DFT results

| crystal | symmetry | case | theory | remark | result | observed |
|---|---|---|---|---|---|---|
| B1 NaF | - | -1% biaxial strain in the (001) plane | DFT (r2SCAN) | - | density ρ 2.967 g/cm^3; avg. NN distance rNN 2.263 Å; distance from sodium to the closest atom in its first coordination shell 2.263 Å; distance from Na to its farthest first-shell neighbor 2.295 Å; out-of-plane strain normal to (001) 0.409 % | unstrained NaF (Fm-3m): density 2.79 g/cm³ (293 K) |
| CdGeP2 | No. 160 | at 12 GPa | TPSS | - | calculated E_gap 0.0 eV | CdGeP2 (I-42d) at ambient pressure: band gap 1.8 eV |
| Zr2Nb3CN4 | No. 71 | - | WC | - | mean density of states in a window of roughly ±0.2 eV centred on EF 0.403 states/eV per atom | - |
| Ti3ZrSi4 | Pmmm | +0.8% biaxial strain in the (010) plane | DFT-PBEsol | - | mean density of states in a window of roughly ±0.2 eV centred on EF 0.553 states/eV per atom; E_strain 1.145 meV/atom; average in-plane stress (tensile positive) 1.645 GPa | - |
| GeBi2Sb2Te7 | No. 156 | +1% biaxial strain in the (0001) plane | rev-vdW-DF2 | - | E_strain 1.283 meV/atom; average in-plane stress (tensile positive) 0.650 GPa | - |
| KCl | - | at 1 GPa | HSE06@PBE | - | calculated E_gap 6.6 eV | KCl (Fm-3m) at ambient pressure: band gap 8.7 eV |
| Li3Fe3PdO8 | No. 166 | +1.6% biaxial strain in the (0001) plane, other dimensions held | DFT (r2SCAN) | - | largest on-site spin moment 4.120 Bohr magnetons; E_strain 5.106 meV/atom; average in-plane stress (tensile positive) 5.536 GPa | - |
| Au4PbSnP4 | Amm2 | - | MACE-MPA-0 (machine-learned potential) | - | atomic volume 21 Å3/atom | - |
| CuGaAsCl | No. 24 | at 2 GPa | PBE+D3(BJ) | - | CBM effective mass 0.09 mₑ | - |
| Cd3PbTe4 | No. 38 | - | PBEsol+D3(BJ) | doubtful: it includes the strain energy of another functional's geometry | formation enthalpy -0.1 eV/atom | - |
| HfTi2VS8 | P2/m | - | DFT-PBEsol | - | formation enthalpy -1.2 eV/atom | - |
| PbGe2C | No. 156 | - | rev-vdW-DF2 | - | atomic volume 20 Å3/atom | - |
| SnSi5C6 | No. 157 | - | WC | - | direction-averaged hole mass mh (harmonic mean) 0.662 mₑ | - |
| KNaSbNbO6 | No. 216 | - | DFT-PBEsol | doubtful | direction-averaged hole mass mh (harmonic mean) 1.435 mₑ | - |
| Ca2ZrPbO6 | No. 123 | - | HSE06@PBE | - | calculated minimum direct energy gap 3.717 eV | - |
| GdSiNO2 | No. 193 | - | PBE+U | - | atomic volume 14 Å3/atom | - |
| wurtzite AlAs | P63mc | - | DFT-PBEsol | - | atomic volume 23 Å3/atom | AlAs (F-43m): volume 22.67 Å³/atom (diffraction) |
| Mo2S3Se | P-3m1 | - | GLLB-SC | - | calculated minimum direct energy gap 1.814 eV | - |
| BaCoPtGa2 | No. 14 | - | DFT-PBE | - | net magnetic moment μ 0.0 μB/atom | - |
| Cd3Mg4O7 | No. 44 | - | SevenNet-0 (machine-learned potential) | - | shear modulus (VRH average) 33.11 GPa; polycrystalline Young's modulus (Hill) 89.75 GPa; Poisson's ratio from the Hill-averaged bulk and shear moduli 0.355; polycrystalline longitudinal sound velocity 5.683 km s⁻¹; polycrystalline transverse sound velocity 2.691 km s⁻¹; Debye temperature derived from elastic moduli 372.4 K | - |
| CoNi4Al5 | P4/mmm | -0.5% uniaxial strain along [100] | EAM (force field) | - | E_strain 0.093 meV/atom; σ (uniaxial, tension positive) -0.524 GPa | - |
| TiTe2 | - | 2D slab | DFT-PBEsol | - | work function 4.9 eV | - |
| Ga2AlPAs2 | No. 119 | - | optB88-vdW | - | atomic volume 23 Å3/atom | - |
| Cr3B4 | Immm | +3% biaxial strain in the (100) plane | optB86b-vdW | - | mean density of states in a window of roughly ±0.2 eV centred on EF 0.689 states/eV per atom; E_strain 27.78 meV/atom; average in-plane stress (tensile positive) 18.19 GPa | - |